Computed values

crystal  symmetry  system  theory  remark  result  expt.
Sc2InN3  P-3m1, #164  -2% uniaxial strain parallel to [0001]  LDA  -  ΔE vs. the undeformed cell 5.310 meV atom⁻¹; uniaxial normal stress (compression negative) -7.138 GPa  -
HfZr2CN2  Imm2  -  PBEsol  -  cell parameter a 3.235 angstrom; cell parameter along the b axis 4.567 angstrom; cell length c 9.717 angstrom; ρ_calc 9.277 g/cc; nearest-neighbor distance averaged over all atoms 2.274 angstrom; shortest Hf nearest-neighbour distance 2.257 angstrom  -
In5S5Cl  P21/m  +2.25% biaxial strain in the (001) plane  HSE06@PBE  -  theoretical minimum direct band gap 1.932 eV  -
W3ReS4Se4  P3m1, #156  P = 4 GPa  GFN1-xTB (tight binding)  -  electronic density of states near the Fermi level (within about 0.4 eV) 0.264 states/eV per atom  -
Fe21In2B6  Fm-3m, #225  -  PBE  -  total magnetic moment per atom 1.49 Bohr magnetons per atom  -
Na2Mn2AsBi  P4mm, #99  -  MACE-MPA-0 (machine-learned potential)  -  stiffness matrix element C44 15.16 GPa  -
33R-SiC  R3m  +3% uniaxial strain along [11-20], other dimensions held  GFN1-xTB (tight binding)  -  hole effective mass (harmonic mean over directions) 0.872 m₀  unstrained SiC (α, P63mc): hole mass = 1 m_e (weighted average)
NaCrTeS4  P2/m, #10  -  PBEsol  -  theoretical band gap Eg 0.44 eV  -
Tm2Ru3Fe12Co2  R-3m, #166  -  PBE  -  ΔEf 0.04 eV per atom  -
CaFe2SiO6  Cc, #9  -  r2SCAN  -  max. atomic spin moment ms 4.080 μB  -
Mg2Mn2N  P4/mmm, #123  -  AM05  -  total magnetic moment per atom 0.00 Bohr magnetons per atom  -
CaZn3O4  Amm2  -1% biaxial strain in the (010) plane  mBJ  -  average electron effective mass 0.41 m₀  -
CdHgS2  R3m, #160  +1% uniaxial strain parallel to [11-20]  PET-MAD-S 1.6 (machine-learned potential)  -  V/N 25.8 Å3/atom  -
CdHgAsCl  P3m1, #156  P = 0.5 GPa  PBE+D3  -  electronic density of states near the Fermi level (within about 0.2 eV) 0.160 states/eV per atom  -
Lu2Ru2GeSi  Pmn21, #31  -  PW91  -  theoretical band gap Eg 0.00 eV  -
PdHfO3  R-3, #148  -  PBE  -  theoretical band gap Eg 0.00 eV  -
Ni2Ge (dinickel germanide)  P63/mmc, #194  P = 6 GPa  PBEsol  -  cell parameter a 3.942 angstrom; cell length c 4.955 angstrom; ρ_calc 9.464 g/cc; nearest-neighbor distance averaged over all atoms 2.343 angstrom; shortest Ge nearest-neighbour distance 2.276 angstrom; longest Ge bond length in the first coordination shell 2.591 angstrom  Ni2Ge (NiAs type, P63/mmc) at ambient pressure: a = 3.96 Å
SiPb  F-43m, #216  -  PBEsol  -  ΔEf 0.46 eV per atom  -
Zr2TiGeO8  Cm, #8  P = 10 GPa  r2SCAN  -  cell parameter a 12.40 angstrom; cell parameter along the b axis 3.774 angstrom; cell length c 6.683 angstrom; ρ_calc 4.787 g/cc; nearest-neighbor distance averaged over all atoms 1.867 angstrom; shortest O nearest-neighbour distance 1.756 angstrom  -
SnGeO4  Cmmm, #65  shear strain of +5.4% between the [001] and [010] directions  MACE-MPA-0 (machine-learned potential)  without LO-TO splitting  highest-frequency Γ mode without LO–TO splitting 735 cm⁻¹  -
CuO (cupric oxide)  -  ultrathin sheet, in the unit cell of SnO  PBE  -  electronic density of states near the Fermi level (within about 0.4 eV) 0.440 states/eV per atom; highest Γ-point phonon frequency of the simulation cell 555.8 cm⁻¹  -
fluorite-type LaH2  Fm-3m  -  PBEsol+SOC  -  electronic density of states near the Fermi level (within about 0.2 eV) 0.315 states/eV per atom; average Fermi velocity 5.113 10⁵ m/s  -
In3P2As  I-4m2, #119  (100) plane strained biaxially by -1.6%  PBEsol  doubtful: the gap is so narrow that the bands may be inverted  average electron effective mass 0.03 m₀  -
Sc2YAl3N6  C2/m, #12  -  PET-OMat-S (machine-learned potential)  -  Hill shear modulus 112.9 GPa; isotropic Young's modulus in the Voigt–Reuss–Hill (VRH) scheme 273.5 GPa; polycrystalline Poisson's ratio ν (Hill average) 0.211; longitudinal sound velocity vl (polycrystalline) 8.440 km s⁻¹; aggregate shear-wave velocity VS 5.108 km s⁻¹; elastic-constant Debye temperature TD 755.9 K  -
wurtzite indium phosphide  P63mc, #186  -  vdW-DF-C09  -  V/N 26.0 Å3/atom  InP (F-43m): volume = 25.41 Å³/atom (diffraction)
In2Al2NSb3  R3m, #160  -  LDA  -  ρ_calc 5.295 g/cc; nearest-neighbor distance averaged over all atoms 2.441 angstrom; cell parameter a 4.154 angstrom; cell length c 41.73 angstrom; ⟨d⟩ from the N site to its 4 NNs 2.279 angstrom  -
Pb2SeTe  Pm, #6  (010) plane strained biaxially by -3%  r2SCAN  -  longest Se bond length in the first coordination shell 3.176 angstrom; perpendicular strain ε⊥ along the (010) normal 2.072 %  -
IrBr3 (iridium(III) bromide)  -  ultrathin sheet  PET-OMat-S (machine-learned potential)  -  wavenumber of the lowest-lying optical phonon at the Brillouin zone centre (negative if imaginary) 74.67 cm⁻¹  -
SbTaO4  Cmmm  -  optB86b-vdW  doubtful  hole effective mass (harmonic mean over directions) 1.490 m₀  -
Ti2MoCN2  Imm2, #44  -  PBE  -  electronic density of states near the Fermi level (within about 0.2 eV) 0.419 states/eV per atom  -
palmierite-type Sr3P2O8  -  -1% uniaxial strain parallel to [11-20]  LAK  -  average electron effective mass 0.46 m₀  -
TiNb2Mo5  Cm  -1.6% biaxial strain in the (001) plane  r2SCAN  -  V/N 15.9 Å3/atom  -